First-principles data

HSE12s predicts that cubic GaP2 [No. 205] has a volume of 17.7 Å³/atom.
PBEsol+D3(BJ) gives monoclinic H4Li4O3S [No. 6] a volume of 9.0 Å³/atom.
GGA-PBEsol predicts that cubic antiperovskite Ca3GeO (under 4 GPa pressure) has a volume of 19.3 Å³/atom. In experiments on Ca3GeO (Pm-3m) at ambient pressure, the volume is 21.14 Å³/atom (diffraction).
r²SCAN+rVV10 predicts that hexagonal C8Y [No. 191] has a volume of 10.3 Å³/atom.
PET-OMat-S+D3(BJ) (machine-learned potential) predicts that monoclinic Cl2HfI4K2 [No. 12] has a volume of 35.6 Å³/atom.
optB88-vdW gives Lu2SbTe [R3m] a volume of 28.5 Å³/atom.
DFT-LDA gives orthorhombic AlBaGeZn2 [No. 42] a volume of 20.6 Å³/atom.
PET-OMat-S (machine-learned potential) gives orthorhombic C4Si3Ti [No. 38] ((001) plane strained biaxially by -2%) a volume of 11.0 Å³/atom.
PET-MAD-S 1.6 (machine-learned potential) predicts that trigonal dihafnium sulfide (Hf2S) [No. 164] has a volume of 19.3 Å³/atom.
GGA-PBEsol gives rhombohedral In6O12W [No. 148] ((0001) plane strained biaxially by -1.5%) a volume of 12.1 Å³/atom. Experimentally, unstrained In6O12W (R-3) has a volume of 12.19 Å³/atom (diffraction).
MS2 gives hexagonal BeNaP [No. 187] a volume of 17.2 Å³/atom.
PBEsol+D3(BJ) gives trigonal F6MgZn2 [No. 162] a volume of 11.0 Å³/atom.
GGA-PBEsol gives tetragonal GeIn6N8Zn [No. 111] a volume of 14.4 Å³/atom.
PET-OMAD-S (machine-learned potential) predicts that tetragonal AuCuHgS4Si [No. 82] has a volume of 20.0 Å³/atom.
PET-OMAD-S+D3(BJ) (machine-learned potential) predicts that cubic carbon dioxide (CO2) [No. 205] (under 6 GPa pressure) has a volume of 10.8 Å³/atom. Experimentally, CO2 (Pa-3) at ambient pressure has a volume of 14.82 Å³/atom (150 K, diffraction).
r2SCAN meta-GGA predicts that rhombohedral Br6CaMgTl2 [No. 148] has a volume of 32.0 Å³/atom.
r2SCAN meta-GGA predicts that orthorhombic Ag3Sn ((001) plane strained biaxially by -1%) has a volume of 18.7 Å³/atom. Experimentally, unstrained Ag3Sn (Pmmn) has a volume of 18.49 Å³/atom (diffraction).
optPBE-vdW gives cubic krypton (Kr) [No. 223] a volume of 48.9 Å³/atom.
rev-vdW-DF2 gives rhombohedral CuScSe2 [No. 166] a volume of 25.2 Å³/atom.
MACE-MPA-0+D3(BJ) (machine-learned potential) predicts that trigonal CdS4Se2Zn5 [No. 156] has a volume of 21.4 Å³/atom.
vdW-DF2 gives Nb2PtNi [Cmmm] a volume of 16.6 Å³/atom.
vdW-DF-cx predicts that tetragonal Bi2Ca2O2Pb3 [No. 115] has a volume of 26.2 Å³/atom.
GGA-PBEsol predicts that orthorhombic B2NiRe [No. 38] has a volume of 9.0 Å³/atom.
HSE06 hybrid DFT predicts that orthorhombic MoW3 [No. 65] has a volume of 15.7 Å³/atom.